- IrFeZn₆ (Pmm2, #25): HSE06 (remark: not the ground state) calculated E_gap 0.00 eV
- CTe₂ (Cmce, #64), 6 GPa: HSE06+D3(BJ) calculated E_gap 0.00 eV
- Bi2Sb2STe5, sheet: HSE06 calculated E_gap 1.05 eV
- YGe₃ (I4/mmm, #139), cell parameters taken from YSi₃: SCAN calculated E_gap 0.00 eV
- rutile WO₂ (P4₂/mnm, #136), +0.5% (100) biaxial strain: r2SCAN calculated E_gap 0.00 eV
- Co₅Pd₃ (R3m, #160), ISPIN = 1: PBEsol calculated E_gap 0.00 eV
- ScInAl₂N₄ (Cmmm, #65), 6 GPa: r²SCAN50 calculated E_gap 6.46 eV
- Ca₃HfGeO₇ (I4mm, #107), cell parameters taken from Sr₃HfGeO₇: vdW-DF-cx calculated E_gap 2.40 eV
- ordered Ge₀.₈₇₅Si₀.₁₂₅ (P4̄3m, #215): SCAN calculated E_gap 0.39 eV
- Al₂TeS₄ (C2/m, #12), strained +4.5% in shear between [010] and [100]: rev-vdW-DF2 calculated E_gap 1.49 eV
- HfSi₃C₄ (Amm2, #38), Amm2 configuration: M06-HF calculated E_gap 6.70 eV
- LuFeSi (Cmcm, #63): HSE06 (remark: doubtful: it relaxed to a cell whose proportions differ from the given one's by over 8%) calculated E_gap 0.00 eV
- AgAlSe₂O₈ (C2/m, #12), 4 GPa: HSE06 calculated E_gap 3.91 eV
- ordered Hf₀.₅Zr₀.₅Ag₄ (C2/m, #12), +1.2% [100] uniaxial strain: PBEsol calculated E_gap 0.00 eV
- Zr3TeSeS4, sheet: r2SCAN calculated E_gap 1.04 eV
- Fe₂RhCo₂NiGa₂ (P4̄m2, #115): HSE06 calculated E_gap 0.00 eV
- MgMn3Se2Te2 (P3m1): r2SCAN calculated E_gap 1.02 eV
- Tl₃AsS₃ (R3m, #160): GW (G0W0 from PBE) calculated E_gap 1.30 eV
- Bi3SbS3 (P21/m), +1% biaxial strain in the (100) plane: HSE06 calculated E_gap 1.00 eV
- B1 ScN, -0.75% (110) biaxial strain: HSE12 calculated E_gap 1.15 eV; vs measured: unstrained ScN (rock salt, Fm-3m): band gap = 1.2 eV (ARPES)
- Ag₂TeBr₆ (R3̄, #148), R3 chemical order, 67% hetero-pairs: rev-vdW-DF2 calculated E_gap 1.79 eV
- NaHS (Pmc21): HSE06 calculated E_gap 4.29 eV
- VZr3S7Se (P3m1): HSE12s calculated E_gap 0.50 eV
- CsCuSe (P63/mmc), on the lattice of TlCuSe: GW (G0W0 from HSE06) calculated E_gap 1.83 eV
- alpha-AgSbS₂ (C2/c, #15), initial space group C2/c: LDA calculated E_gap 0.75 eV; vs measured: band gap = 1.7 eV (miargyrite)
- chalcopyrite CuInSe₂ (I4̄2d, #122), strained +3.6% in shear between [001] and [100]: HSE06 calculated E_gap 0.70 eV; vs measured: unstrained CuInSe2 (chalcopyrite, I-42d): band gap = 1.04 eV (300 K)
- Rb₂GeBr₃Cl₂I (Cm, #8), Cm chemical order, 60% hetero-pairs: PBEsol calculated E_gap 0.66 eV
- BeHgZn₂Se₄ (R3m, #160): HSEsol calculated E_gap 1.21 eV
- C5FeS5 (C2/c): EV93 calculated E_gap 2.02 eV
- B19 Mg₀.₅Cd₀.₅: PBEsol calculated E_gap 0.00 eV
- C₂H₂Cl₄ (P2₁/c, #14): HSE06+D3 calculated E_gap 6.99 eV
- Pd₅SnTe₂ (I4/mmm, #139), +2% (001) biaxial strain: HSE06+D3(BJ) calculated E_gap 0.00 eV